{"compound": "ZrHfSi2", "space_group": "Pmmm", "method": "LDA", "density of states within about 0.2 eV of the Fermi level [states/eV per atom]": 0.429, "mean Fermi velocity [10⁵ m/s]": 4.379}
{"compound": "ZrSnSe4 (zirconium tin selenide)", "space_group": "P-3m1, No. 164", "system": "(0001)-plane biaxial strain: +2%, cell clamped out of plane", "method": "r2SCAN+D3(BJ)", "mean distance to the nearest neighbour [Å]": 2.720, "shortest distance from Se to its first shell of neighbours [Å]": 2.711, "longest distance from Se to its first shell of neighbours [Å]": 2.729}
{"compound": "B1 Ga1 P2", "space_group": "P-4m2, No. 115", "method": "LDA", "lowest optical phonon at the zone centre (negative if imaginary) [cm⁻¹]": 162.7}
{"compound": "tin monotelluride", "space_group": "Fm-3m, No. 225", "system": "in the GeTe lattice", "method": "PBEsol", "remark": "doubtful", "density of states within about 0.2 eV of the Fermi level [states/eV per atom]": 0.122}
{"compound": "Ca2VN3 (calcium vanadium nitride)", "space_group": "C2/c, No. 15", "method": "r2SCAN", "computed band gap [eV]": 2.01}
{"compound": "cubic sodium tantalum oxide", "space_group": "Pm-3m, No. 221", "system": "+4.5% shear, axes [110] and [001]", "method": "PET-OMAD-S (machine-learned potential)", "energy relative to the unstrained cell [meV/atom]": 5.757, "shear stress [GPa]": 3.361}
{"compound": "monoclinic HfO2", "space_group": "P21/c", "method": "PBE", "hole mass (harmonic mean over directions) [m_e]": 2.362}
{"compound": "Ca2CuSbO4", "space_group": "P4/mmm", "system": "at 10 GPa", "method": "MACE-MPA-0 (machine-learned potential)", "volume [Å³ per atom]": 12.7}
{"compound": "As1 Ga1 In2 Sb2", "space_group": "Imm2, No. 44", "method": "PET-OMAD-S (machine-learned potential)", "bulk modulus [GPa]": 45}
{"compound": "Cd1 Ni1 O6 Si2", "space_group": "C2/c, No. 15", "method": "PBE", "density [g/cm³]": 4.680, "mean distance to the nearest neighbour [Å]": 1.739, "lattice constant a [Å]": 9.948, "lattice constant b [Å]": 9.068, "lattice constant c [Å]": 5.381, "β of the conventional cell [°]": 109.1}
{"compound": "HfZr2N3", "space_group": "C2/m", "system": "-3% uniaxial strain along [001], other dimensions held", "method": "SevenNet-0 (machine-learned potential)", "energy relative to the unstrained cell [meV/atom]": 14.09, "uniaxial stress, positive in tension [GPa]": -12.85}
{"compound": "BiSbTa2O4S4", "system": "sheet", "method": "HSE06", "remark": "doubtful", "electron affinity [eV]": 3.70}
{"compound": "ordered Ga0.5Al0.5BSb2", "space_group": "Pmm2, No. 25", "method": "PBEsol", "density of states within about 0.2 eV of the Fermi level [states/eV per atom]": 0.296}
{"compound": "ZrIrCo5Ge6 (zirconium iridium cobalt germanide)", "space_group": "Cmm2, No. 35", "method": "PET-OMat-S (machine-learned potential)", "volume [Å³ per atom]": 13.8}
{"compound": "C1 O8 Si2 Sn1", "space_group": "C2, No. 5", "method": "PBE", "shear modulus (Hill average) [GPa]": 32.37, "Young's modulus (Hill average) [GPa]": 73.95}
{"compound": "Eu2Cu3P4 (europium copper phosphide)", "space_group": "Ibam, No. 72", "method": "PBE+U", "volume [Å³ per atom]": 18.2}
{"compound": "Na-Pb compound NaPb", "space_group": "P4/mmm, No. 123", "method": "PET-MAD-S 1.6 (machine-learned potential)", "volume [Å³ per atom]": 27.7, "expt.": "NaPb (I41/acd): volume 31.04 Å³/atom (diffraction)"}
{"compound": "cuprite-type argentous oxide", "method": "PBEsol", "lowest optical phonon at the zone centre (negative if imaginary) [cm⁻¹]": 43.69}
{"compound": "C3 Ge3 Pb1 Si5", "space_group": "P3m1, No. 156", "system": "uniaxial ε_[1-100] = +2.25%, ε_⊥ = 0", "method": "MACE-MPA-0 (machine-learned potential)", "energy relative to the unstrained cell [meV/atom]": 3.530, "uniaxial stress, positive in tension [GPa]": 2.897}
{"compound": "TiSnS4 (titanium tin sulfide)", "space_group": "P3m1, No. 156", "method": "PBE+D3(BJ)", "shear modulus (Hill average) [GPa]": 22.99, "Young's modulus (Hill average) [GPa]": 57.78, "elastic constant C11 [GPa]": 136.3, "elastic constant C12 [GPa]": 32.43, "elastic constant C13 [GPa]": 11.71}
{"compound": "La-Pd compound LaPd5", "space_group": "P6/mmm, No. 191", "method": "PBEsol", "density of states within about 0.2 eV of the Fermi level [states/eV per atom]": 0.829}
{"compound": "ordered PtS0.75Se0.75Te0.5", "space_group": "Pm, No. 6", "method": "PBE+D3(BJ)", "volume [Å³ per atom]": 20.0}
{"compound": "Ru-Ni-Al compound RuNiAl2", "space_group": "P4mm, No. 99", "system": "uniaxial ε_[001] = +1.5%, ε_⊥ = 0", "method": "RPBE", "density of states within about 0.4 eV of the Fermi level [states/eV per atom]": 0.490, "energy relative to the unstrained cell [meV/atom]": 2.753, "uniaxial stress, positive in tension [GPa]": 4.170}
{"compound": "digallium tritelluride", "space_group": "R-3m, No. 166", "method": "r2SCAN", "density of states within about 0.2 eV of the Fermi level [states/eV per atom]": 0.276}